Formula	Space group	System	experimental value	Method	Remark	Result
tetragonal CNVZr	P4/mmm, No. 123	-	-	PET-MAD-S 1.6 (machine-learned potential)	-	ΔEf -1.00 eV atom⁻¹
hexagonal MnSe	P6₃/mmc, No. 194	-	-	MACE-MPA-0 (machine-learned potential)	-	lowest q = 0 optical phonon frequency ν_opt (minus sign if imaginary) 106.4 1/cm
orthorhombic AsMnNi	Pmm2, No. 25	-	-	PBE	doubtful	atomic volume 13.6 Å³/atom
MoS₃TeW	-	2D slab	-	r2SCAN	doubtful	ionization potential (IP) 6.05 eV
monoclinic PtSe₄W	P2/m, No. 10	-	-	LDA	-	DOS within ~0.2 eV of EF 0.544 states/eV per atom
orthorhombic AlInO₄Zn	Imma, No. 74	-3% uniaxial strain along [010]	-	PBEsol+D3(BJ)	doubtful	harmonic average of the effective mass of holes over crystal directions 1.820 mₑ
Mg2NiZn7O10	Cm	-	-	PBE+U	-	net spin moment 0.10 μB/atom
orthorhombic CNbSiTa	Pmm2, No. 25	-	-	MACE-MPA-0 (machine-learned potential)	without LO-TO splitting	ω_max(Γ) 324 1/cm
cubic NbRu₂Ti	Fm3̄m, No. 225	at 10 GPa	-	PBEsol	doubtful	DOS within ~0.2 eV of EF 0.772 states/eV per atom
β-F₂Pb	-	-	-	GLLB-SC	-	electron band mass 0.74 mₑ
rutile VO2	P42/mnm	no spin	VO2 (P42/mnm): volume = 9.77 Å³/atom (diffraction)	PBE	-	atomic volume 9.8 Å³/atom
tetragonal GaN₃Sc₂	I4/mmm, No. 139	on the lattice of Sc2InN3	-	SevenNet-l3i5 (machine-learned potential)	-	bulk modulus B0 136 GPa
LuSBr	-	sheet	-	LDA	-	E_vac − E_CBM 4.19 eV
hexagonal AlC₂Cr₄Sn	P6̄m2, No. 187	-	-	PBEsol	-	atomic volume 11.6 Å³/atom
tetragonal O₃PV	P4mm, No. 99	at 5 GPa	-	PBE	-	net spin moment 0.24 μB/atom
orthorhombic Al₅As₃P₂	Imm2, No. 44	-	-	GFN1-xTB (tight binding)	-	ΘD (elastic) 377.4 K
hexagonal B₂V	-	-0.8% uniaxial strain along [1-100]	unstrained B2V (P6/mmm): volume = 7.82 Å³/atom (diffraction)	PET-OMat-S (machine-learned potential)	-	atomic volume 7.8 Å³/atom
rutile-type O₂Zr	-	-2.25% biaxial strain in the (001) plane, other dimensions held	unstrained O2Zr (phase not stated): electronic permittivity = 4.84, refractive index = 2.1 (at 633 nm), size of the birefringence = 0.07	PBEsol	-	mean electronic dielectric constant ε∞ 5.164; static refractive index n(0) averaged over directions 2.272; linear birefringence (e-ray index minus o-ray index) 0.130
Ba2TiSnO6	P4/mmm	-	-	HSE06	-	theoretical smallest valence-to-conduction band gap at the same k-point 3.454 eV
tetragonal AgLiO	I4/mmm, No. 139	started as I-4m2	-	SevenNet-0 (machine-learned potential)	-	energy relative to the R3m phase -196.5 meV per atom
orthorhombic GePt	-	+1.6% biaxial strain in the (001) plane	-	MACE-MPA-0 (machine-learned potential)	-	energy difference ΔE with respect to the unstrained lattice 4.705 meV per atom; ⟨σ∥⟩ (tension positive) 2.728 GPa
In3P2As	P3m1	-	-	PBEsol	-	elastic constant C44 26.49 GPa; Poisson's ratio (Hill) 0.292; empirically estimated Vickers hardness 4.587 GPa; longitudinal sound speed in the polycrystalline material 4.520 km/s; aggregate shear-wave velocity VS 2.449 km/s; ΘD (elastic) 273.6 K
TiMo	Cmmm	-0.5% biaxial strain in the (001) plane	-	EAM (force field)	doubtful: it relaxed to a cell whose proportions differ from the given one's by over 8%	energy difference ΔE with respect to the unstrained lattice 0.887 meV per atom; ⟨σ∥⟩ (tension positive) -1.729 GPa
c-HfO₂	-	-	-	PBEsol	-	energy relative to the Pca21 phase 48.01 meV per atom
orthorhombic CaO₆SrTi₂	Cmcm, No. 63	-0.75% biaxial strain in the (010) plane	-	PBEsol	-	energy difference ΔE with respect to the unstrained lattice 1.340 meV per atom; ⟨σ∥⟩ (tension positive) -2.236 GPa
tetragonal As₄In₅P	I4̄, No. 82	+1% biaxial strain in the (001) plane	-	r2SCAN+D3(BJ)-ATM	-	atomic volume 27.8 Å³/atom
tetragonal AlRu₄TaTi₂	P4/mmm, No. 123	-	-	PBE	-	atomic volume 14.7 Å³/atom
orthorhombic SiSe2	Ibam	+3% biaxial strain in the (100) plane	-	GLLB-SC	-	electron band mass 0.76 mₑ
geversite (PtSb₂)	-	-	-	PBE	-	bulk modulus B0 102 GPa
rhombohedral C₃NTi₄	R3̄m, No. 166	+2.4% biaxial strain in the (0001) plane	-	GFN1-xTB (tight binding)	-	atomic volume 9.9 Å³/atom
tetragonal C₂GaInMn₆	P4/mmm, No. 123	+1.5% biaxial strain in the (001) plane	-	PBE	-	theoretical electronic band gap 0.00 eV
trigonal InN₃Y₂	P3̄m1, No. 164	at 15 GPa	-	GW (G0W0 from LDA)	-	theoretical smallest valence-to-conduction band gap at the same k-point 2.870 eV